With MACE-MPA-0+D3(BJ) (machine-learned potential), we obtain for CaAl2ZrO6 in R32 an enthalpy of formation of -3.30 eV per atom.
With PBEsol, we obtain for CdZnO2 in R-3m (on the lattice of MgZnO2) a calculated direct band gap of 0.476 eV.
With PBEsol, we obtain for ScTaTi4 in F-43m, No. 216 an electronic DOS in a window of about ±0.2 eV centered on the Fermi energy of 1.676 states/eV per atom, an electron spin polarization in an energy window around EF of -0.19 % and a highest spin magnetic moment among all atomic sites of 0.835 μ_B.
With PBEsol, we obtain for ordered CdS0.125Te0.875 in Pmmm, No. 47 a D_calc of 7.214 g/cm^3, an average nearest-neighbour interatomic distance of 2.900 Å, a unit-cell edge length a of 4.155 Å, a lattice parameter b of 8.501 Å, a unit cell dimension c of 11.89 Å and an average of the 6 shortest interatomic distances from the Cd site of 2.974 Å.
Calculations on alpha-V2O5 in Pmmn, No. 59 with r2SCAN yield a mh* (harmonic average over directions) of 2.531 m0.
Calculations on BaSrHf2O6 in P4/mmm (+2.4% uniaxial strain along [001], other dimensions held) with PBEsol yield an electron effective mass of 0.47 m0.
Calculations on Mo3ReS5Se3 in Pm, No. 6 (-0.75% biaxial strain in the (001) plane) with r2SCAN+rVV10 (remark: doubtful: the cell may not be fully relaxed) yield an electronic DOS in a window of about ±0.4 eV centered on the Fermi energy of 0.270 states/eV per atom.
With PBE, we obtain for CuZn in R-3m, No. 166 (+2.25% biaxial strain in the (0001) plane, other dimensions held) an electronic DOS in a window of about ±0.2 eV centered on the Fermi energy of 0.280 states/eV per atom and a mean in-plane stress (negative in compression) of 5.871 GPa.
With LDA, we obtain for Co3NiSi4 in R3, No. 146 an electronic DOS in a window of about ±0.2 eV centered on the Fermi energy of 0.376 states/eV per atom.
Calculations on Na3Cu2F5 in I4/mmm, No. 139 with PBEsol yield a D_calc of 3.949 g/cm^3, an average nearest-neighbour interatomic distance of 2.093 Å, a unit-cell edge length a of 3.369 Å, a unit cell dimension c of 21.56 Å and an average of the 6 shortest interatomic distances from the Cu site of 2.262 Å.
Calculations on PrLiOS in P4/nmm, No. 129 with CHGNet 0.3.0 (machine-learned potential) yield a lowest optical phonon frequency at Γ (imaginary shown as negative) of 71.76 cm^-1.
With LDA, we obtain for In2Fe2CSe in P4mm, No. 99 (+0.8% biaxial strain in the (001) plane) an electronic DOS in a window of about ±0.2 eV centered on the Fermi energy of 0.534 states/eV per atom.
With RPBE, we obtain for LaYAl2O6 in I-42m, No. 121 an electron effective mass of 0.65 m0.
With PBE0, we obtain for cubic perovskite YAlO3 in Pm-3m a calculated Eg of 5.15 eV.
With SevenNet-0 (machine-learned potential), we obtain for W2TeMoO12 in Pmmm, No. 47 (at 3 GPa) a V/N of 14.0 A^3/atom.
Calculations on CsCl-type AgZn with LDA yield a V/N of 14.5 A^3/atom. Measurements on it find a volume of 15.72 Å³/atom (diffraction).
Calculations on CrMnV2O8 in C2/m, No. 12 with LDA yield an electronic DOS in a window of about ±0.4 eV centered on the Fermi energy of 0.345 states/eV per atom, an electron spin polarization in an energy window around EF of 35.48 % and a highest spin magnetic moment among all atomic sites of 3.346 μ_B.
Calculations on Cd3SSe2 in R3, No. 146 with r2SCAN yield an electron effective mass of 0.11 m0.
Calculations on FePdNi2 in R3m, No. 160 (-3% uniaxial strain along [0001]) with r2SCAN yield a unit-cell edge length a of 2.631 Å, a unit cell dimension c of 24.18 Å, a D_calc of 9.612 g/cm^3, an average nearest-neighbour interatomic distance of 2.480 Å, a smallest first-neighbour distance of palladium of 2.606 Å and a longest center-to-vertex distance in the Pd coordination polyhedron of 2.631 Å.
With PBEsol, we obtain for MnO2 in Pa-3, No. 205 (spins ferromagnetic) an enthalpy of formation of -1.58 eV per atom. Measurements on MnO2 (phase not stated) find a formation enthalpy of -520.1 kJ/mol (298 K).
Calculations on YGa2N3 in Cmcm, No. 63 with MACE-MPA-0 (machine-learned potential) yield an enthalpy of formation of -0.49 eV per atom.
With PBEsol, we obtain for a two-dimensional (2D) nanosheet of O3Br a mh* (harmonic average over directions) of 1.816 m0.
With MACE-MPA-0 (machine-learned potential), we obtain for CuSn8Sb in C222 a V/N of 27.0 A^3/atom.
With PBEsol, we obtain for ordered Si0.5Ge2.5N4 in Pm, No. 6 (+0.75% biaxial strain in the (010) plane) an electron effective mass of 0.27 m0.